DFT results

Within SevenNet-0+D3(BJ) (machine-learned potential), Zn4S2SeTe (space group P3m1) is found to have a Voigt–Reuss–Hill shear modulus of 19.38 GPa, a VRH Young's modulus of 52.94 GPa, an elastic modulus C11 of 92.99 GPa, an elastic modulus C12 of 56.70 GPa, an elastic modulus C13 of 45.24 GPa and an elastic modulus C33 of 110.6 GPa.
Within DFT-PBEsol, wurtzite AlAs (space group P63mc) (on the lattice of GaAs) is found to have a Voigt–Reuss–Hill shear modulus of 38.00 GPa, a VRH Young's modulus of 97.62 GPa, an elastic modulus C11 of 131.9 GPa, an elastic modulus C12 of 53.89 GPa and an elastic modulus C13 of 39.21 GPa. In the lab, unstrained AlAs (F-43m) shows a shear modulus of 44 GPa and a Young's modulus of 116 GPa.
Zr4Hf3C2N5 (space group I4mm) was studied in PET-MAD-S 1.6 (machine-learned potential), where its Voigt–Reuss–Hill shear modulus equals 141.4 GPa, its VRH Young's modulus equals 346.7 GPa, its elastic modulus C11 equals 390.1 GPa, its elastic modulus C12 equals 171.5 GPa, its elastic modulus C13 equals 72.86 GPa and its elastic modulus C33 equals 480.8 GPa.
Within SevenNet-0 (machine-learned potential), L12 TiAl3 (space group Pm-3m) is found to have a Voigt–Reuss–Hill shear modulus of 10.00 GPa, a VRH Young's modulus of 29.00 GPa, an elastic modulus C11 of 121.2 GPa, an elastic modulus C12 of 83.37 GPa, an elastic modulus C44 of 6.34 GPa and an isotropic Poisson ratio (VRH) of 0.450. As measured, TiAl3 (tI8, I4/mmm) has a shear modulus of 93 GPa (polycrystal, average of single-crystal constants). As measured, TiAl3 (I4/mmm) has a Young's modulus of 215 GPa and a Poisson's ratio of 0.196 (ultrasonic pulse echo).
Within MACE-MPA-0 (machine-learned potential), Ni6RuIrSi8 (space group Pm) is found to have a Voigt–Reuss–Hill shear modulus of 73.80 GPa, a VRH Young's modulus of 193.1 GPa, an isotropic Poisson ratio (VRH) of 0.308, a longitudinal sound velocity v_l (polycrystalline) of 6.107 km s⁻¹, a transverse sound velocity v_t of the polycrystalline aggregate of 3.217 km s⁻¹ and a Debye temperature Θ_D from the average sound velocity of 459.5 K.
ordered Na0.5Li2.5Bi (space group P3m1) was studied in DFT (r2SCAN), where its Voigt–Reuss–Hill shear modulus equals 19.08 GPa, its VRH Young's modulus equals 45.43 GPa, its elastic modulus C11 equals 59.81 GPa, its elastic modulus C12 equals 12.74 GPa and its elastic modulus C13 equals 5.60 GPa.
Within PET-MAD-S 1.6 (machine-learned potential), AlIn2P2Sb (space group Imm2) is found to have a Voigt–Reuss–Hill shear modulus of 28.60 GPa, a VRH Young's modulus of 73.97 GPa, an isotropic Poisson ratio (VRH) of 0.293, a Vickers hardness (empirical model) of 4.318 GPa, a longitudinal sound velocity v_l (polycrystalline) of 4.631 km s⁻¹ and a transverse sound velocity v_t of the polycrystalline aggregate of 2.505 km s⁻¹.
ordered W0.5Mo0.5Al5 (space group P312) was studied in EAM (force field), where its Voigt–Reuss–Hill shear modulus equals 20.85 GPa, its VRH Young's modulus equals 56.83 GPa, its elastic modulus C11 equals 107.1 GPa, its elastic modulus C12 equals 60.72 GPa, its elastic modulus C13 equals 45.20 GPa and its elastic modulus C33 equals 107.1 GPa.
Within SevenNet-0 (machine-learned potential), BaSrNb2O6 (space group P4/mmm) is found to have a Voigt–Reuss–Hill shear modulus of 70.17 GPa, a VRH Young's modulus of 185.0 GPa, an isotropic Poisson ratio (VRH) of 0.318, a longitudinal sound velocity v_l (polycrystalline) of 6.618 km s⁻¹, a transverse sound velocity v_t of the polycrystalline aggregate of 3.417 km s⁻¹ and a Debye temperature Θ_D from the average sound velocity of 472.6 K.
rocksalt strontium sulfide (space group Fm-3m) was studied in DFT-PBE, where its Voigt–Reuss–Hill shear modulus equals 32.23 GPa, its VRH Young's modulus equals 79.22 GPa, its elastic modulus C11 equals 108.0 GPa, its elastic modulus C12 equals 19.15 GPa and its elastic modulus C44 equals 25.95 GPa.
InN (space group F-43m) was studied in DFT-PBEsol, where its Voigt–Reuss–Hill shear modulus equals 52.16 GPa, its VRH Young's modulus equals 138.6 GPa, its total energy per atom referenced to the wurtzite (B4) structure equals 10.87 meV/atom, its isotropic Poisson ratio (VRH) equals 0.328, its Vickers hardness (empirical model) equals 7.876 GPa and its longitudinal sound velocity v_l (polycrystalline) equals 5.443 km s⁻¹. Experimentally, InN (P63mc) has a Vickers hardness of 11.2 GPa.
Within PET-OMat-S (machine-learned potential), AuCoSn2 (space group R3) is found to have a Voigt–Reuss–Hill shear modulus of 28.54 GPa, a VRH Young's modulus of 77.93 GPa, an elastic modulus C11 of 121.7 GPa, an elastic modulus C12 of 86.48 GPa, an elastic modulus C13 of 71.34 GPa and an elastic modulus C33 of 170.4 GPa.
Within SevenNet-0 (machine-learned potential), In3As2Sb (space group Cm) is found to have a Voigt–Reuss–Hill shear modulus of 13.68 GPa, a VRH Young's modulus of 36.81 GPa, an isotropic Poisson ratio (VRH) of 0.345, a Vickers hardness (empirical model) of 2.066 GPa, a longitudinal sound velocity v_l (polycrystalline) of 3.285 km s⁻¹ and a transverse sound velocity v_t of the polycrystalline aggregate of 1.598 km s⁻¹.
α-titanium was studied in GFN1-xTB (tight binding), where its Voigt–Reuss–Hill shear modulus equals 55.89 GPa, its VRH Young's modulus equals 149.4 GPa, its elastic modulus C11 equals 242.4 GPa, its elastic modulus C12 equals 119.0 GPa, its elastic modulus C13 equals 106.1 GPa and its elastic modulus C33 equals 227.6 GPa. When it is measured, the shear modulus is 45 GPa (298 K, annealed), the Young's modulus is 116 GPa (ultrasonic pulse-echo), the C11 is 162.4 GPa (single crystal, 300 K), the C12 is 92 GPa (α, hexagonal close-packed, single crystal, 298 K, adiabatic), the C13 is 69 GPa (hcp alpha, single crystal, ultrasonic) and the C33 is 180.7 GPa (α, hexagonal close-packed, single crystal, 298 K, adiabatic).
Within PET-OMat-S (machine-learned potential), CrW2Ta2Hf (space group C2/m) is found to have a Voigt–Reuss–Hill shear modulus of 69.48 GPa and a VRH Young's modulus of 187.2 GPa.
In2GeSiO7 (space group Cm) was studied in SevenNet-l3i5 (machine-learned potential), where its Voigt–Reuss–Hill shear modulus equals 50.49 GPa, its VRH Young's modulus equals 134.4 GPa, its isotropic Poisson ratio (VRH) equals 0.331, its longitudinal sound velocity v_l (polycrystalline) equals 6.213 km s⁻¹, its transverse sound velocity v_t of the polycrystalline aggregate equals 3.124 km s⁻¹ and its Debye temperature Θ_D from the average sound velocity equals 444.6 K.
HgZn3Se2Te2 (space group P3m1) was studied in PET-OMAD-S (machine-learned potential), where its Voigt–Reuss–Hill shear modulus equals 15.52 GPa, its VRH Young's modulus equals 42.22 GPa, its elastic modulus C11 equals 70.47 GPa, its elastic modulus C12 equals 39.85 GPa, its elastic modulus C13 equals 34.22 GPa and its elastic modulus C33 equals 99.39 GPa.
Within SevenNet-l3i5 (machine-learned potential), ordered AgIn0.5Al0.5O2 (space group P-1) (P-1 configuration) is found to have a Voigt–Reuss–Hill shear modulus of 39.59 GPa, a VRH Young's modulus of 107.6 GPa, a max. Γ phonon freq. (computed cell) of 623.1 cm^-1 and a ΔE vs. C2/m order of -11.50 meV/atom.
Within PET-OMat-S (machine-learned potential), zinc-blende GaSb (space group F-43m) is found to have a Voigt–Reuss–Hill shear modulus of 30.09 GPa, a VRH Young's modulus of 74.00 GPa and a total energy per atom referenced to the wurtzite (B4) structure of -2.88 meV/atom. When GaSb (F-43m) is measured, the shear modulus is 34.2 GPa (isotropic average of measured elastic constants) and the Young's modulus is 76 GPa (cubic, 298 K).
Within DFT (r2SCAN), Pb2Mo (space group P6_222) is found to have a Voigt–Reuss–Hill shear modulus of 43.95 GPa, a VRH Young's modulus of 114.9 GPa, an elastic modulus C11 of 137.4 GPa, an elastic modulus C12 of 61.29 GPa, an elastic modulus C13 of 77.81 GPa and an elastic modulus C33 of 213.3 GPa.
Within bond-order (force field), cadmium telluride (CdTe) is found to have a Voigt–Reuss–Hill shear modulus of 15.75 GPa, a VRH Young's modulus of 41.38 GPa, a total energy per atom referenced to the wurtzite (B4) structure of 0.00 meV/atom, an isotropic Poisson ratio (VRH) of 0.314, a longitudinal sound velocity v_l (polycrystalline) of 3.149 km s⁻¹ and a transverse sound velocity v_t of the polycrystalline aggregate of 1.641 km s⁻¹. In the lab, it shows a shear modulus of 14.2 GPa, a Young's modulus of 38.1 GPa (literature aggregate value), a Poisson's ratio of 0.41 (zincblende), a longitudinal speed of sound of 3.35 km/s (zincblende) and a transverse speed of sound of 1.7 km/s (zincblende, 300 K).
Within MACE-MPA-0 (machine-learned potential), CoNi3SiGe3 (space group Pm) is found to have a Voigt–Reuss–Hill shear modulus of 64.49 GPa, a VRH Young's modulus of 168.2 GPa, an isotropic Poisson ratio (VRH) of 0.304, a longitudinal sound velocity v_l (polycrystalline) of 5.490 km s⁻¹, a transverse sound velocity v_t of the polycrystalline aggregate of 2.914 km s⁻¹ and a Debye temperature Θ_D from the average sound velocity of 410.8 K.
Cu3Mg2O5 (space group Imm2) was studied in SevenNet-0 (machine-learned potential), where its Voigt–Reuss–Hill shear modulus equals 18.40 GPa, its VRH Young's modulus equals 51.06 GPa, its isotropic Poisson ratio (VRH) equals 0.388, its longitudinal sound velocity v_l (polycrystalline) equals 4.567 km s⁻¹, its transverse sound velocity v_t of the polycrystalline aggregate equals 1.958 km s⁻¹ and its Debye temperature Θ_D from the average sound velocity equals 295.8 K.
silicon (Si) was studied in CHGNet 0.3.0 (machine-learned potential), where its Voigt–Reuss–Hill shear modulus equals 42.00 GPa, its VRH Young's modulus equals 105.0 GPa, its elastic modulus C11 equals 118.4 GPa, its elastic modulus C12 equals 45.86 GPa, its elastic modulus C44 equals 46.30 GPa and its isotropic Poisson ratio (VRH) equals 0.250. In the lab, it shows a shear modulus of 64 GPa (300 K), a Young's modulus of 169 GPa (single crystal, bulk crystal), a C11 of 165.7 GPa (diamond cubic, single crystal, 300 K, picosecond acoustics phonon imaging), a C12 of 63.5 GPa (single crystal, Debye-Sears effect), a C44 of 79.6 GPa (cubic, single crystal, 298 K) and a Poisson's ratio of 0.23 (polycrystal).